DFT results

At the DFT-HSE06 level, CsSeO2Cl (P21/m) shows a calculated band gap of 3.23 eV.
At the DFT-r2SCAN level, orthorhombic Y₅In₂O₂ (Imma) shows a mean interband ε2 from 800 to 2500 nm of 21.
According to DFT-r2SCAN, hexagonal Mg₅Zn₄ (P6₃/mcm) has a resistivity times mean free path along worst axis of 11.7 ×10⁻¹⁶ Ω m².
At the DFT-r2SCAN level, Y4ZrP5 (I4/mmm) shows a field gradient Vzz (Zr) of -7.48 ×10²¹ V/m², a field gradient's asymmetry (Zr) of 0.00, a quadrupole coupling size (Zr) of 31.8 MHz and a highest NQR line (Zr) of 9.55 MHz.
At the r²SCAN+rVV10 level, monoclinic CaPmCuSe₃ (P2₁/m) (remark: 4f levels left out) shows an energy above hull of 41 meV/atom and a density of 5.47 g/cm³.
At the DFT-r2SCAN level, monoclinic Y₂Sc (C2/m) shows a calculated band gap of 0.00 eV.
At the r²SCAN+rVV10 level, Fr2NbI2Br4 (I4/mmm) shows a quadrupole coupling size (Br) of 135 MHz and a highest NQR line (Br) of 71.0 MHz.
According to r²SCAN+U, monoclinic CaPuO₂I (P2₁/m) has a volume of 23.3 Å³ per atom.
According to DFT-r2SCAN, Mg2Zn4Ga5 (Immm) has an interband ε2 (0.5 eV) of 194, an interband ε2 (0.75 eV) of 133, an interband ε2 (1 eV) of 72, an interband ε2 (1.25 eV) of 58, an interband ε2 (1.5 eV) of 45 and an interband ε2 (2 eV) of 26.
According to DFT-r2SCAN, Y5AuIn4 (P4/mmm) has an energy of formation of -0.67 eV per atom.
According to DFT-r2SCAN, La3Au3Al (C2/m) has a resistivity times mean free path along worst axis of 35.1 ×10⁻¹⁶ Ω m².
According to DFT-r2SCAN, C16H12B2Mn2O6 (P21/c) has a r2SCAN gap without the coupling of 3.36 eV.
At the r²SCAN+U level, tetragonal Sr₂CuO₂F₂ (I4/mmm) shows a quadrupole coupling size (Cu) of 37.4 MHz, a highest NQR line (Cu) of 18.7 MHz, a field gradient Vzz (O) of 9.68 ×10²¹ V/m², a field gradient's asymmetry (O) of 0.50, a quadrupole coupling size (O) of 5.99 MHz and a highest NQR line (O) of 1.72 MHz.
At the r²SCAN+rVV10 level, Cs2UTe3 (C2/m) shows a largest spin moment within a sphere of 2.18 μB.
At the DFT-HSE06 level, Cs5Am2S4ICl8 (Immm) shows a calculated band gap of 0.89 eV.
At the DFT-r2SCAN level, orthorhombic Ti₆Co₅Pt (Immm) shows a mean Bader basin volume (Ti) of 9.9 Å³, a mean Bader basin volume (Co) of 16.6 Å³ and a mean Bader basin volume (Pt) of 23.4 Å³.
At the r²SCAN+rVV10 level, CsAuSe (Cmcm) shows a volume of 34.9 Å³ per atom. When it is measured, the volume is 35.34 Å³/atom (diffraction).
At the DFT-r2SCAN level, trigonal calcium metavanadate (P3̄1m) shows an electron density of states mass of 11 m_e, an effective density of conduction states at 300 K of 8.9e+20 per cm³, a distance to the next conduction band of 0.37 eV, a hole mass of 2.1 m_e, a hole density of states mass of 5.9 m_e and an effective density of valence states at 300 K of 3.6e+20 per cm³.
At the r²SCAN+rVV10 level, monoclinic TlScI₄ (C2/m) shows a hole mass (at 13° from c) of 0.27 m_e, a hole mass (along b) of 1.3 m_e and a hole mass (at 13° from the normal to the bc plane) of 1.8 m_e.
According to r²SCAN+U+rVV10, triclinic Rb₂CeCuCl₈ (P1̄) has a volume of 30.2 Å³ per atom.
At the DFT-r2SCAN level, monoclinic Sc₂Zr₄In₃ (C2/m) (remark: metallic, and in good metals electrons carry most of the heat) shows a bulk over shear modulus of 2.67, a longitudinal sound speed of 4.42 km/s, a transverse sound speed of 2.21 km/s, a mean sound speed of 2.48 km/s, a Debye temperature of 261 K and a minimum lattice thermal conductivity of 0.61 W/(m K).
According to r²SCAN+rVV10 shifted to the HSE06 gap, monoclinic RhBrCl₂ (C2/m) has a refractive index at long wavelengths of 2.35, an electronic permittivity of 5.51, a refractive index at 589 nm of 2.52, a birefringence at long wavelengths of 0.219, a birefringence at 589 nm of 0.280 and a Abbe number of 8.6.
At the r²SCAN+rVV10 level, orthorhombic Cs₄Cl₃F (Cmmm) shows an electrons per atom (filled shells, Cs 5p) of 6.0, a band centre from the valence band top (filled shells, Cs 5p) of -6.00 eV, an electrons per atom (filled shells, Cl 3p) of 5.8, a band centre from the valence band top (filled shells, Cl 3p) of -0.47 eV, an electrons per atom (filled shells, F 2p) of 5.9 and a band centre from the valence band top (filled shells, F 2p) of -0.72 eV.
At the DFT-r2SCAN level, monoclinic Li₄ThSe₄ (C2/m) shows an energy of formation of -1.60 eV per atom.